Crystal & Symmetry & Case & experiment & Method & Result \\
\hline
ordered Sn$_{0.25}$Si$_{0.75}$ & P3m1, #156 & constrained to the GeSi$_3$ lattice & - & PET-MAD-S 1.6 (machine-learned potential) & elastic stiffness c44 27.80 GPa; polycrystalline Poisson's ratio ν (Hill average) 0.357; longitudinal sound velocity v$_l$ (polycrystalline) 6.486 km/s; transverse acoustic velocity v$_T$ in polycrystalline form 3.056 km/s; Debye temperature Θ$_D$ from the average sound velocity 372.5 K \\
AlSb & F-43m & - & volume 28.86 Å³/atom (diffraction) & PBEsol & volume 29 Å³ per atom \\